Calculated properties

When monoclinic FeSeO (space group P2₁/c, No. 14) (-2.4% biaxial strain in the (100) plane) is calculated with v2-sregTM, the calculated minimum direct energy gap is 1.183 eV.

We ran optB86b-vdW on tetragonal TaCo₄Al₅ (space group P4/mmm, No. 123) (remark: doubtful: it includes the strain energy of another functional's geometry) and found that its E_form is -0.54 eV atom⁻¹.

When Cs2CdAsH (space group P21/m) is calculated with r²SCAN, the cell parameter a is 7.808 Å, the b-axis length is 4.521 Å, the c lattice constant is 10.49 Å, the ρ_calc is 4.322 g/cc, the average nearest-neighbor distance is 2.568 Å and the angle β between the conventional lattice vectors a and c is 109.6 degrees.

When cubic Ni₂CuSn (space group Fm3̄m, No. 225) is calculated with LDA, the E_form is -0.18 eV atom⁻¹.

When ZnO (F-43m) is measured, the band gap is 3.27 eV (zinc blende). We ran DD-RSH-CAM on zinc-blende ZnO and found that its calculated E_g is 3.21 eV.

When orthorhombic CoRuNi₂ (space group Pmm2, No. 25) (P4mm order) is calculated with PBEsol, the density of electronic states g(E) within roughly 0.4 eV on either side of the Fermi level is 1.459 states/eV per atom, the spin polarization near the Fermi level is -21.41 %, the maximum local spin moment is 1.156 Bohr magnetons and the configurational energy (Pmm2 ordering taken as zero) is 1.389 meV per atom.

We ran rSCAN on LiICl2 (space group P63/mmc) (at 2 GPa) and found that its V/N is 25.0 Å3/atom.

We ran PBEsol on Fe5Hg (space group Cmmm) and found that its density of electronic states g(E) within roughly 0.2 eV on either side of the Fermi level is 0.740 states/eV per atom, its spin polarization near the Fermi level is -32.26 %, its Hill shear modulus is 65.91 GPa, its modulus of elasticity (Hill average) is 175.4 GPa, its maximum local spin moment is 2.569 Bohr magnetons and its isotropic Poisson ratio (VRH) is 0.330.

We ran HSE06 on HfAlGe (space group Cmcm) and found that its density of electronic states g(E) within roughly 0.2 eV on either side of the Fermi level is 0.354 states/eV per atom.

We ran HISS on tetragonal ZrPd₅Ga (space group P4/mmm, No. 123) (+1% uniaxial strain along [001]) and found that its calculated E_g is 0.00 eV.

We ran r2SCAN+D3(BJ) on orthorhombic Ba₃O (space group Cmme, No. 67) and found that its E_form is -1.34 eV atom⁻¹.

We ran PBEsol on CoNiAl6 (space group R3m) and found that its cell parameter a is 2.769 Å, its c lattice constant is 51.76 Å, its ρ_calc is 4.051 g/cc and its average nearest-neighbor distance is 2.598 Å.

When Ir2Pt2Ni3Al7 (space group P4/mmm) is calculated with r²SCAN, the V/N is 13.0 Å3/atom.

We ran MS-PBEl on Ta4AuC2Bi (space group P-6m2) and found that its density of electronic states g(E) within roughly 0.2 eV on either side of the Fermi level is 0.342 states/eV per atom.

When tetragonal MoIr₈ (space group I4/mmm, No. 139) is calculated with SevenNet-0 (machine-learned potential), the bulk modulus B_0 is 320 GPa.

When CdI2-type hafnium disulfide (-1% uniaxial strain along [0001]) is calculated with r²SCAN, the calculated minimum direct energy gap is 2.060 eV.

As measured, unstrained Zn2SiO4 (Imma) has a volume of 9.90 Å³/atom (diffraction). When zinc silicate-V (space group Imma, No. 74) (+1.5% biaxial strain in the (001) plane) is calculated with PET-OMAD-S (machine-learned potential), the V/N is 10.0 Å3/atom.

When monoclinic Pb₂NbN₃ (space group C2/c, No. 15) is calculated with PBEsol, the E_form is -0.16 eV atom⁻¹.

When tetragonal ScRuC₂ (space group P4/nmm, No. 129) (on the lattice of ScFeC2) is calculated with PBEsol, the density of electronic states g(E) within roughly 0.2 eV on either side of the Fermi level is 0.468 states/eV per atom, the Hill shear modulus is 97.44 GPa, the modulus of elasticity (Hill average) is 268.9 GPa, the elastic stiffness coefficient c11 is 497.6 GPa, the elastic stiffness coefficient c12 is 386.4 GPa and the elastic stiffness coefficient c13 is 241.2 GPa.

When tetragonal Rb₅RhSeO₂ (space group P4/mmm, No. 123) is calculated with SevenNet-l3i5+D3(BJ) (machine-learned potential), the E_form is -0.95 eV atom⁻¹.

We ran MACE-MPA-0 (machine-learned potential) on monoclinic LaCe₂Sn₃Bi₆ (space group C2/m, No. 12) (+2% uniaxial strain along [010]) and found that its V/N is 29.7 Å3/atom.

We ran BEEF-vdW on GaAlBi2 (space group Pmm2) (+3% biaxial strain in the (001) plane, other dimensions held) and found that its average in-plane stress (tensile positive) is 2.035 GPa.

In experiments on unstrained Zn2PN3 (Cmc21), the band gap is 4.2 eV (powder, N K-edge X-ray emission and absorption spectroscopy). We ran HSE06 on wurtzite-derived Zn₂PN₃ (-1% biaxial strain in the (001) plane) and found that its calculated E_g is 4.23 eV.

When tetragonal Sn₄GeTe₅ (space group I4/mmm, No. 139) (-1.5% uniaxial strain along [001]) is calculated with r²SCAN (remark: doubtful: the gap is so narrow that the bands may be crossed or inverted), the calculated E_g is 0.04 eV.